[r2SCAN+rVV10] monoclinic HgCdZn in C2/c, #15: mean atomic volume = 20.4 Å³/atom
[r2SCAN+U] tetragonal Mn2TiO6 in P4_2/mnm, #136: mean atomic volume = 9.7 Å³/atom
[hybrid DFT (HSE06)] monoclinic Ga3Al5O12 in Cm, #8: mean atomic volume = 9.8 Å³/atom
[DFT (r2SCAN)] Sc2Mg12N3 in R-3m: mean atomic volume = 18.7 Å³/atom
[r2SCAN+rVV10] cubic ZrIrSb in F-43m, #216: mean atomic volume = 20.9 Å³/atom
[DFT (r2SCAN)] orthorhombic sodium ditungstate in Cmce, #64: mean atomic volume = 14.3 Å³/atom [measured: volume = 14.36 Å³/atom (diffraction)]
[r2SCAN+rVV10] RaPrCuS3 in Pnma: mean atomic volume = 24.0 Å³/atom
[rev-vdW-DF2] orthorhombic Li3SnGe2 in Cmcm, #63: mean atomic volume = 18.8 Å³/atom
[hybrid DFT (HSE06)] monoclinic Pb2TiPoO6 in C2/m, #12: mean atomic volume = 14.0 Å³/atom
[r2SCAN+rVV10] K2HgTe in Fm-3m: mean atomic volume = 34.4 Å³/atom
[BEEF-vdW] cubic KNaAu4 in F-43m, #216: mean atomic volume = 23.1 Å³/atom
[DFT (r2SCAN)] monoclinic MgAlF5 in C2/c, #15: mean atomic volume = 11.2 Å³/atom